Simulation summary

HSE06 hybrid DFT run on V3Pb2O8 in C2/m, constrained to the Pb2Ti3O8 lattice finished: theoretical band gap = 2.22 eV
DD-RSH-CAM run on SrAt2 in P-3m1 finished: theoretical band gap = 4.73 eV
r2SCAN meta-GGA run on Mg2BeSeTe2 in Imm2, +2.4% biaxial (010) strain at constant perpendicular cell length finished: theoretical minimum vertical band gap = 2.349 eV
r2SCAN meta-GGA run on ZrB12 (zirconium dodecaboride) in Fm-3m, +1% (001) biaxial strain finished: mass density = 3.579 g/cc, average nearest-neighbor distance = 1.770 Å, minimum first-shell distance around Zr = 2.739 Å, longest Zr bond length in the first coordination shell = 2.772 Å, εzz (z normal to the (001) plane) = -0.487 % [experiment: unstrained ZrB12 (UB12 type, Fm-3m): density = 3.611 g/cm³ (powder, X-ray density)]
HSE06 hybrid DFT run on CaZrO3 in P4/mbm finished: theoretical minimum vertical band gap = 4.949 eV, median of the optical transition energies = 10.19 eV
r2SCAN meta-GGA run on CaAl2S4 in I422, +1.6% uniaxial strain along [100] (remark: doubtful) finished: effective mass of electrons = 0.72 m_0
SevenNet-l3i5 (machine-learned potential) run on Sn2Cu3Pd4 in C2/m, +2% (100) biaxial strain finished: E_strain = 6.034 meV per atom, mean in-plane normal stress in the tension-positive convention = 3.102 GPa
rVV10 run on C6H8N3O5Re in P-1, at 2 GPa finished: atomic volume = 9.2 Å³/atom [experiment: C6H8N3O5Re (P-1) at ambient pressure: volume = 10.56 Å³/atom (292 K, diffraction)]
r2SCAN meta-GGA run on HfGeO4 (hafnium germanate) in I-4m2 finished: atomic volume = 12.2 Å³/atom [experiment: HfGeO4 (I41/a): volume = 10.34 Å³/atom (diffraction)]
HSE06+D3 run on C6H2Ga2Cl2O4 in P-1, under uniaxial strain of +1.6% in the [100] direction finished: theoretical band gap = 2.17 eV
SCAN+rVV10 run on ScBiS3 in R3c, +1% biaxial strain in the (0001) plane finished: mh* (harmonic average over directions) = 1.006 m_0
PET-OMat-S (machine-learned potential) run on CuNb3 in Pm-3n finished: atomic volume = 16.9 Å³/atom